With DFT (PBEsol), we obtain for PtRu9 (P-6m2, #187) (-1.5% equibiaxial strain in (10-10), other strain components zero) a theoretical band gap of 0.00 eV.
Calculations on ZnSe (P6_422, #181) with DFT (PBE) yield a lowest optical phonon at the zone centre (negative if imaginary) of 54.59 cm⁻¹.
Calculations on wolframite-type MgWO4 (P2/c) (-0.8% biaxial strain in the (100) plane) with DFT (PBEsol) yield a lattice constant a of 4.725 Å, a lattice constant b of 5.636 Å, a lattice constant c of 4.893 Å, a density of 6.936 g/cm³, a mean distance to the nearest neighbour of 1.880 Å and a shortest distance from W to its first shell of neighbours of 1.803 Å. In experiments on MgWO4 (P2/c), a = 4.686, b = 5.674, c = 4.927 Å (powder XRD, on the paper's own axes). In experiments on unstrained MgWO4 (P2/c), the density is 6.89 g/cm³.
With DFT (PBEsol), we obtain for In3Au2Co (P3m1, #156) a density of states within about 0.2 eV of the Fermi level of 0.713 states/eV per atom, a spin polarisation near the Fermi level of -40.95 % and a largest spin moment on one atom of 1.448 μB.
With DFT (PBE), we obtain for TaBiCa2O6 (I4/m, #87) a lattice constant a of 5.836 Å, a lattice constant c of 8.473 Å, a density of 6.514 g/cm³ and a mean distance to the nearest neighbour of 2.126 Å.
With PET-MAD-S 1.6 (machine-learned potential), we obtain for Sn4Pt (Ccce, #68) (under uniaxial strain of -3% in the [001] direction) an energy relative to the unstrained cell of 5.837 meV/atom and a uniaxial stress, positive in tension of -2.521 GPa.
With PET-OMAD-S (machine-learned potential), we obtain for PbSnAg2I6 (P4/m, #83) a formation energy of -0.20 eV per atom.
With PET-MAD-S 1.6 (machine-learned potential), we obtain for Ir2Ag2AlAs (P4mm) (remark: without LO-TO splitting) a highest zone-center phonon of 376 cm⁻¹.
Calculations on SnIn7Cu4 (P-43m, #215) (using the Au4In7Sn cell parameters) with DFT (PBE) yield a mean distance to the nearest neighbour of 2.875 Å and a mean distance from the Cu site to its 8 nearest neighbours of 2.888 Å.
With PET-OMAD-S (machine-learned potential), we obtain for CuCoSi2 (Pmc2_1, #26) ((001) plane strained biaxially by +1.5%) a volume of 12.4 Å³ per atom.
Calculations on VNb2TaO8 (Cmm2) with HSE06 hybrid DFT yield a magnetic moment of 0.33 μB per atom.
With AM05+U, we obtain for ZnMg2O3 (P-3m1, #164) (under uniaxial strain of +1.6% in the [0001] direction) a volume of 9.4 Å³ per atom.